Computed values

DFT (r2SCAN) run on HfIr₂Si₂ (I4/mmm, #139) finished: average volume per atom = 15.3 Å3/atom
DFT (r2SCAN) run on Ba4Zn2As3P (Cm) finished: average volume per atom = 30.2 Å3/atom
DFT (r2SCAN) run on molybdenum diarsenide (C2/m, #12) finished: average volume per atom = 17.0 Å3/atom; vs expt.: MoAs2 (C2): volume = 16.77 Å³/atom (diffraction)
HSE06+D3 run on nitrogen dioxide (Im-3, #204), under an applied pressure of 4 GPa finished: average volume per atom = 10.8 Å3/atom; vs expt.: NO2 (Im-3) at ambient pressure: volume = 12.94 Å³/atom (100 K, diffraction)
DFT (PBEsol) run on MoCr₇ (I4/mmm, #139) finished: average volume per atom = 11.7 Å3/atom
PET-OMAD-S (machine-learned potential) run on barium aluminum tantalate (P4/mmm, #123) finished: average volume per atom = 12.7 Å3/atom
r2SCAN+SOC run on Zr4Si3Ge5 (Cm) finished: average volume per atom = 17.7 Å3/atom
rSCAN run on BaSrAgBi (F-43m, #216) finished: average volume per atom = 35.1 Å3/atom
PET-OMAD-S+D3(BJ) (machine-learned potential) run on MgHgS₂ (R-3m, #166), -0.5% (0001) biaxial strain finished: average volume per atom = 22.5 Å3/atom
PET-OMat-S (machine-learned potential) run on CSi₇ (R3, #146) finished: average volume per atom = 15.9 Å3/atom
DFT (r2SCAN) run on NbWTiC3 (Cm) finished: average volume per atom = 11.0 Å3/atom
PET-MAD-S 1.6 (machine-learned potential) run on barium hexafluorosilicate (R-3m, #166) finished: average volume per atom = 13.1 Å3/atom; vs expt.: volume = 13.08 Å³/atom (diffraction)